Computed values

compound & space group & case & observed & theory & remark & result \\
\hline
intermetallic MgIr₂Sn & Fm3̄m & - & - & DFT-PBE & - & volumetric mass density 13.59 g/cm³; mean distance to the closest neighbouring atom 2.756 Å; lattice parameter a 6.365 Å; ⟨d⟩ from the Ir site to its 8 NNs 2.756 Å \\
S₃SeTiW & P3m1 & - & - & GFN1-xTB (tight binding) & doubtful: it relaxed to a cell whose proportions differ from the given one's by over 8% & average DOS within approximately ±0.4 eV of the Fermi level 0.457 states/eV per atom \\
intermetallic AgAl & R3̄m & relaxed from R3̄m & - & LAK & doubtful: it includes the strain energy of another functional's geometry & ΔEf 0.06 eV atom⁻¹ \\
tantalum vanadium oxide TaVO₅ & Pm & - & - & HSEsol & - & computed energy band gap 1.71 eV \\
cesium mercury nickel fluoride Cs₄HgNi₃F₁₂ & R3̄m & - & - & DFT-PBE & - & highest spin magnetic moment among all atomic sites 1.706 μB \\
trigonal GeSb₄Te₇ & - & (0001)-plane biaxial strain: +2.4%, cell clamped out of plane & - & HSE06@PBE & doubtful: the step to a band edge, which was taken from another method's bands, may not hold here & computed minimum direct band gap 0.314 eV \\
GaAlSb2 & R3m & +1% biaxial strain in the (0001) plane & - & DFT-PBEsol & doubtful: the gap is so narrow that the bands may be crossed or inverted & computed minimum direct band gap 0.102 eV \\
AsMoP & Cm & uniaxially strained by +0.8% along [100] & - & DFT (r2SCAN) & - & lattice parameter a 8.869 Å; b lattice parameter 3.245 Å; c 7.629 Å; volumetric mass density 7.032 g/cm³; mean distance to the closest neighbouring atom 2.463 Å; minimum first-shell distance around Mo 2.482 Å \\
intermetallic TaWCo₆ & P4/mmm & uniaxially strained by -3.6% along [110] & - & DFT-PBE & - & average DOS within approximately ±0.2 eV of the Fermi level 0.901 states/eV per atom; spin polarisation of the electronic states near the Fermi level 7.28 %; highest spin magnetic moment among all atomic sites 0.234 μB; uniaxial stress (+ tensile, − compressive) -16.27 GPa \\
magnesium cadmium mercury selenide MgCdHgSe₃ & P3m1 & - & - & PET-OMAD-S (machine-learned potential) & - & VRH shear modulus G 12.92 GPa; modulus of elasticity (Hill average) 35.59 GPa; elastic stiffness c11 70.60 GPa; elastic stiffness c12 40.40 GPa; elastic stiffness c13 34.81 GPa; elastic stiffness c33 72.33 GPa \\
spinel CoNi₂S₄ & - & (001)-plane biaxial strain: +2.4%, cell clamped out of plane & - & DFT-PBE & - & average DOS within approximately ±0.4 eV of the Fermi level 0.566 states/eV per atom \\
KFeF3 & Pm-3m & - & ordered moment 4.42 μB (for Fe) & DFT-PBEsol & - & average DOS within approximately ±0.2 eV of the Fermi level 0.754 states/eV per atom; spin polarisation of the electronic states near the Fermi level -100 %; highest spin magnetic moment among all atomic sites 3.553 μB \\
yttrium gallium aluminum nitride YGaAl₂N₄ & Pm & - & - & MACE-MPA-0 (machine-learned potential) & - & bulk elastic modulus 150 GPa \\
aluminum nitride AlN & - & - & a = 3.112, c = 4.982 Å (wurtzite), density 3.23 g/cm³ (298 K) & DFT-PBEsol & - & lattice parameter a 3.115 Å; c 4.989 Å; volumetric mass density 3.248 g/cm³; mean distance to the closest neighbouring atom 1.893 Å; shortest Al–X distance (X any atom) 1.893 Å \\
sodium lithium fluoride NaLi₂F₃ & I4/mmm & uniaxially strained by +1% along [001] & - & HSE06@PBE & - & computed energy band gap 9.46 eV \\
cubic perovskite CaO₃Sn & - & - & - & GLLB-SC & - & computed minimum direct band gap 4.308 eV \\
Pb2ZrTiO6 & Pmm2 & -1.6% biaxial strain in the (001) plane & - & SevenNet-l3i5+D3(BJ) (machine-learned potential) & - & energy relative to the unstrained structure 3.526 meV atom⁻¹; ⟨σ∥⟩ (tension positive) -2.351 GPa \\
thallium potassium lead iodide TlKPb₂I₆ & P4/mmm & - & - & MACE-MPA-0 (machine-learned potential) & - & ΔEf -0.87 eV atom⁻¹ \\
C₄GePb₅ & R3m & - & - & DFT-PBEsol & - & volumetric mass density 9.270 g/cm³; mean distance to the closest neighbouring atom 2.332 Å; mean radius of the first coordination shell around the lead site 2.317 Å \\
barium iron vanadium oxide Ba₂FeVO₆ & Pmm2 & uniaxially strained by -2.4% along [100] & - & DFT (LDA) & - & average DOS within approximately ±0.2 eV of the Fermi level 0.245 states/eV per atom; spin polarisation of the electronic states near the Fermi level -44.48 %; highest spin magnetic moment among all atomic sites 3.154 μB \\
tantalum oxide Ta₂O₅ & Pmmn & - & Ta2O5 (phase not stated): band gap 3.9 eV & mBJ & - & computed energy band gap 3.59 eV \\
K2Li3GaO4 & P21/c & -1.6% biaxial strain in the (001) plane & - & DFT-PBE & - & atomic volume 12.5 Å3/atom \\
intermetallic Ti₂Ag & I4/mmm & fixed Zr₂Ag cell & - & DFT (r2SCAN) & - & average band velocity magnitude at EF 3.354 10⁵ m/s \\
TaNb3As2Bi2 & Pmm2 & - & - & PET-OMat-S (machine-learned potential) & - & bulk elastic modulus 134 GPa \\